PBE predicts that cubic aluminium nitride (#216) (-2% uniaxial strain along [001]) has a static dielectric constant of 9. Experimentally, AlN (F-43m) has a static permittivity of 8.07 (film, from the ellipsometric dielectric function).